SbTaO₄ (I4₁/a, #88)
functional: MACE-MPA-0+D3(BJ) (machine-learned potential)
remark: doubtful: the cell is unstable against strain in DFT
C11: 177.3 GPa
C12: 144.6 GPa
C13: 70.84 GPa
C33: 183.5 GPa
C44: 6.21 GPa

ScInN2 (R-3m)
functional: HSEsol
theoretical smallest direct gap: 2.616 eV

digallium tritelluride (Ga₂Te₃) (I4₁md, #109)
functional: GGA-PBEsol
remark: without LO-TO splitting
highest-frequency Γ mode without LO–TO splitting: 252 1/cm

Al₃P₂Bi (P4̄m2, #115)
functional: r2SCAN+D4
reciprocal of the direction-averaged inverse hole effective mass: 0.303 mₑ

GaIn₃AsP₃ (R3m, #160)
functional: r2SCAN+rVV10
volume: 24.8 Å³/atom

BiSn₂Cd₂As₃ (C2, #5)
functional: DFT-LDA
volume: 29.1 Å³/atom

BaRbP (P6₃/mmc, #194)
functional: HSEsol
volume: 31.4 Å³/atom

HgMg₅O₆ (Amm2, #38)
functional: PET-MAD-S 1.6+D3(BJ) (machine-learned potential)
remark: without LO-TO splitting
highest-frequency Γ mode without LO–TO splitting: 648 1/cm

B₂CTe (I4̄2d, #122)
functional: SCAN
theoretical VBM–CBM gap: 0.47 eV

Ga3AlPAs3 (P3m1), -1% biaxial strain in the (0001) plane
functional: HSE
theoretical VBM–CBM gap: 1.78 eV

AlAg₃ (Cmmm, #65), on the lattice of Zn3Al
functional: optPBE-vdW
lowest q = 0 optical phonon frequency ν_opt (minus sign if imaginary): 41.83 1/cm

ZnInAs₂ (P2/m, #10), on the lattice of InAuAs2
functional: GGA-PBEsol
average DOS within approximately ±0.2 eV of the Fermi level: 0.429 states/eV per atom
mean carrier speed at the Fermi energy: 7.437 10⁵ m/s
ħω_p (directional average): 6.633 eV
ρ0λ averaged over transport directions: 10.73 10⁻¹⁶ Ω m²

Ca2AgInTe4 (I-42m)
functional: LMBJ
effective mass of electrons: 0.32 mₑ

ZnAgPt₂ (Pmm2, #25)
functional: r²SCAN
volumetric mass density: 15.27 g/cm^3
average nearest-neighbor distance ⟨dNN⟩: 2.706 Å
a: 2.781 Å
length of lattice vector b: 3.886 Å
unit-cell parameter c: 5.672 Å
average distance from the Ag site to its 12 nearest neighbors: 2.810 Å

CaPdF6 (Fm-3m), +3% biaxial strain in the (111) plane
functional: r²SCAN
volume: 18.0 Å³/atom
experiment: unstrained CaPdF6 (R-3): volume = 14.18 Å³/atom (diffraction)

BaBi2S3O3 (Cm)
functional: r²SCAN
remark: doubtful
reciprocal of the direction-averaged inverse hole effective mass: 1.947 mₑ

CsAuCuTe2 (Cmme)
functional: r²SCAN
volumetric mass density: 6.494 g/cm^3
average nearest-neighbor distance ⟨dNN⟩: 2.806 Å
a: 6.845 Å
length of lattice vector b: 12.71 Å
unit-cell parameter c: 7.625 Å
average distance from the Cu site to its 4 nearest neighbors: 2.584 Å

GeSi₂ (Imma, #74), at 2 GPa
functional: r²SCAN
longest Ge–X distance (X = first-shell neighbor): 2.416 Å
relative volume variation: -2.117 %

Sn₂Al₂Mg₄CaSr (Amm2, #38)
functional: GGA-PBEsol
θD from elastic constants: 338.2 K

SnPbIn₂Rb₂ (P4mm, #99), +3.6% shear strain between [001] and [110]
functional: WC
remark: doubtful
average DOS within approximately ±0.2 eV of the Fermi level: 0.216 states/eV per atom

Pd₅YSb (P4/mmm, #123)
functional: DFT-LDA
formation energy from the elements: -0.70 eV atom⁻¹

Cu₂GeSeTe₂ (Cm, #8)
functional: HSE12s+SOC
volume: 25.4 Å³/atom

Cu₃AsTe₄ (I4̄2m, #121)
functional: GGA-PBEsol
lowest q = 0 optical phonon frequency ν_opt (minus sign if imaginary): 53.41 1/cm

A15 PdV₃
functional: r²SCAN
volumetric mass density: 7.852 g/cm^3
average nearest-neighbor distance ⟨dNN⟩: 2.464 Å
a: 4.786 Å
mean interatomic distance between palladium and its 12 nearest neighbouring atoms: 2.676 Å
experiment: a = 4.816 Å (Cr3Si type)

Cs4Cu4Te3Se (Cm), -1.5% uniaxial strain along [100]
functional: PBEsol+D3
volume: 37.5 Å³/atom

Cu₂ScYGe₂ (P3m1, #156)
functional: SevenNet-l3i5 (machine-learned potential)
C44: 47.02 GPa
ν_VRH: 0.304
polycrystalline longitudinal sound velocity: 4.834 km s⁻¹
transverse acoustic velocity vT in polycrystalline form: 2.567 km s⁻¹
θD from elastic constants: 326.8 K

In2AlP2As (Cm), at 1 GPa
functional: HSE
longest In–X distance (X = first-shell neighbor): 2.651 Å
relative volume variation: -1.356 %

Cs2Li4Br5Cl (I-42m), at 1 GPa
functional: PET-OMat-S+D3(BJ) (machine-learned potential)
remark: without LO-TO splitting
highest-frequency Γ mode without LO–TO splitting: 416 1/cm

Hf4PtZn (P4/mmm)
functional: LAK
volume: 20.1 Å³/atom

tetragonal perovskite BTO, -1.6% biaxial strain in the (110) plane
functional: PET-OMat-S (machine-learned potential)
volume: 13.2 Å³/atom
experiment: unstrained BaTiO3 (P4mm): volume = 12.85 Å³/atom (diffraction)

ordered InAs₀.₈Sb₀.₂ (I4̄m2, #119)
functional: HSE
volume: 29.7 Å³/atom

Au₂N₂C₂SO (Pm, #6), +1% biaxial strain in the (001) plane
functional: rVV10
lowest q = 0 optical phonon frequency ν_opt (minus sign if imaginary): 47.57 1/cm